At the PBEsol level, CuBiW$_2$O$_8$ [P1, No. 1] ((001) plane strained biaxially by +1%) shows a lowest ω$_{opt}$(Γ) (< 0 if imaginary) of 29.32 cm^-1, a ⟨ε$_∞$⟩ of 6.635 and a directionally averaged long-wavelength refractive index of 2.576.
At the PET-MAD-S 1.6+D3(BJ) (machine-learned potential) level, LaFClI [R3m, No. 160] ((0001) plane strained biaxially by -1.5%) shows a lowest ω$_{opt}$(Γ) (< 0 if imaginary) of 78.17 cm^-1.
At the OFR2 level, Ga$_2$Al$_2$PAs$_3$ [Fmm2, No. 42] ((001) plane strained biaxially by +0.75%) shows an elastic strain energy of 0.977 meV atom⁻¹ and a mean in-plane stress σ$_∥$ (positive = tensile) of 0.898 GPa.
According to r²SCAN+rVV10, PtGaSi [F-43m, No. 216] has a calculated energy gap of 0.0 eV.
According to optB86b-vdW, Nb$_2$GaC (niobium gallium carbide) [R-3m, No. 166] has a heat of formation of -0.5 eV atom⁻¹.
According to PET-OMAD-S (machine-learned potential), Ba$_5$P$_4$ [Cmce, No. 64] has a mean atomic volume of 31 Å³/atom. In the lab, Ba5P4 (Pnma) shows a volume of 32.10 Å³/atom (diffraction).
According to HSE06, WRuCu$_2$ [I4/mmm, No. 139] has a calculated energy gap of 0.0 eV.
At the PBEsol level, SrScPt2Zn [I-4m2] shows a bulk modulus B$_0$ of 94 GPa.
According to PBEsol, BaCuSn$_3$ [I4mm, No. 107] (remark: without LO-TO splitting) has a top zone-centre optical mode of 178 cm^-1.
At the r²SCAN+D3(BJ)-ATM level, Hg6S2TeSe3 [P1] shows a calculated energy gap of 0.0 eV.
According to SevenNet-l3i5 (machine-learned potential), RuO2 [P42/mnm] (+1.5% biaxial strain in the (110) plane) has a lowest ω$_{opt}$(Γ) (< 0 if imaginary) of 133.5 cm^-1.
At the r2SCAN level, ordered In$_{0.2}$Ga$_{0.8}$P [I-4, No. 82] shows a lowest ω$_{opt}$(Γ) (< 0 if imaginary) of 101.3 cm^-1, a direction-averaged lattice contribution to the thermal conductivity at 300 K of 48.71 W/mK, a κ$_L$ perpendicular to c at 300 K of 48.88 W/mK, a lattice thermal conductivity parallel to c (300 K) of 48.37 W/mK and a mean κ$_{lat}$ of the monoisotopic crystal at T = 300 K of 50.77 W/mK.
According to HSE03, MnFe$_7$ [Fm-3m, No. 225] (in the MnNi$_7$ lattice) has a net magnetization of 3.0 Bohr magnetons per atom.
At the PET-OMat-S (machine-learned potential) level, ZnGa$_2$SiN$_4$ [Pmm2, No. 25] shows a direction-averaged lattice contribution to the thermal conductivity at 300 K of 38.71 W/mK and a mean κ$_{lat}$ of the monoisotopic crystal at T = 300 K of 41.16 W/mK.
At the PBEsol level, InScAl3Sb5 [Imm2] (remark: doubtful) shows an electron effective mass of 0.14 m_e.
At the r²SCAN+SOC level, CaN$_6$ [P2$_1$/m, No. 11] shows a directional harmonic mean hole mass ⟨1/m$_h$*⟩⁻¹ of 2.811 m_e.
At the MACE-MPA-0 (machine-learned potential) level, Li$_2$MgZnH$_6$ [R3, No. 146] (remark: doubtful: the cell and its end members may not have kept one structure) shows a formation energy referenced to the R3c phases of LiMgH$_3$ and LiZnH$_3$ of 30.17 meV atom⁻¹.
According to HSE06, GaMoO4F [P4/nmm] (at 12 GPa) has a calculated energy gap of 4.7 eV.
According to PET-OMat-S (machine-learned potential), Sc4Zr2Bi2ON [I4/mmm] has a mean atomic volume of 19 Å³/atom.
At the SevenNet-l3i5 (machine-learned potential) level, MoPt2Cu [P4/mmm] (remark: without LO-TO splitting) shows a top zone-centre optical mode of 257 cm^-1.
According to r2SCAN, Al3PSb2 [I-4m2] (at 3 GPa) (remark: without LO-TO splitting) has a top zone-centre optical mode of 404 cm^-1.
At the PBEsol level, LaNiB2 [Amm2] shows an isotropic aggregate V$_S$ of 2.836 km s⁻¹ and a Debye temperature (elastic) of 383.6 K.
At the PBEsol level, VAgSi$_2$ [P4/mmm, No. 123] (remark: without LO-TO splitting) shows a top zone-centre optical mode of 357 cm^-1.
According to PBEsol, antiperovskite La$_3$AlN has a heat of formation of -0.8 eV atom⁻¹.